crystal, symmetry, system, theory, remark, result, experiment
orthorhombic ordered In₀.₆Ga₀.₄As₀.₄Sb₀.₆, F222, "Cd(In) center (next to 4 As), site fraction 1/9", r2SCAN meta-GGA, -, ΔE_sub 0.8 eV, -
UOs2Si2, Fmmm, "As substituting for Si, 1 in 16", r2SCAN meta-GGA, -, mean density of states in a window of roughly ±0.4 eV centred on EF 0.571 states/eV per atom; net μ_spin per cell 0.003 Bohr magnetons; maximum local spin moment 2.161 Bohr magnetons, -
Zr3NbN3, Cmcm, "(110) surface, 12.6 Å film", BEEF-vdW, -, calculated energy band gap 0.0 eV, -
MgCdI4, P2/m, -, TASK, doubtful, reciprocal of the direction-averaged inverse hole effective mass 1.118 m₀, -
hexagonal TiAl₂(101̄0) surface, P6₃/mmc, t_film = 13.2 Å, r²SCAN+rVV10, -, mean density of states in a window of roughly ±0.2 eV centred on EF 0.536 states/eV per atom, -
NpSi, Cmcm, "(001) surface, 10.2 Å film", HSE06 hybrid DFT, -, mean density of states in a window of roughly ±0.2 eV centred on EF 0.495 states/eV per atom, -
tetragonal TaAu₄(110) surface, I4/mmm, t_film = 4.1 Å, DFT (PBEsol), doubtful, mean density of states in a window of roughly ±0.2 eV centred on EF 0.775 states/eV per atom, -
FeCoHfSi2, I-4m2, -, r2SCAN meta-GGA, -, mean density of states in a window of roughly ±0.2 eV centred on EF 0.443 states/eV per atom, -
orthorhombic ordered Ge₀.₅SiSn₀.₅C, Pmm2, "N(C) center (next to 4 Si), site fraction 1/8", r2SCAN meta-GGA, -, ΔE_sub -0.3 eV, -
cubic Rb₃TeF, Pm3̄m, -, r2SCAN meta-GGA, -, G_VRH 12.97 GPa; VRH-averaged elastic modulus E 32.17 GPa; stiffness matrix element C11 42.21 GPa; stiffness matrix element C12 9.85 GPa; stiffness matrix element C44 11.19 GPa; isotropic Poisson ratio (VRH) 0.240, -
monoclinic Ta₁₀Nb(001) surface, C2/m, t_film = 7.1 Å, SG4, -, E_vac − EF 3.8 eV, -
BaMnP2Se8, P-3, -, EV93, doubtful: the gap is so narrow that the bands may be inverted, reciprocal of the direction-averaged inverse hole effective mass 0.938 m₀, -
Fe2Pd7, Fmmm, -, EAM (force field), -, mean atomic volume 14 Å³/atom, -
orthorhombic TiSi₆C₇, Imm2, -, DFT (PBEsol), -, calculated largest gap near EF 1.144 eV; calculated E_LUMO − E_HOMO 1.144 eV, -
monoclinic Ga2S3, Cc, "Mn substituting for Ga (site 1 of 2), 1 in 24", HISS, -, calculated largest gap near EF 2.155 eV; net μ_spin per cell 4 Bohr magnetons; maximum local spin moment 4.460 Bohr magnetons, "undoped Ga2S3 (monoclinic, Cc): band gap = 3.05 eV (single crystal, 300 K, thermoreflectance)"
orthorhombic Y₃GaSi₃, Imm2, "neutral Ga(Si) center (3-fold site), 35-atom supercell, referenced to the pure elements", DFT (PBEsol), -, formation enthalpy 0.0 eV, -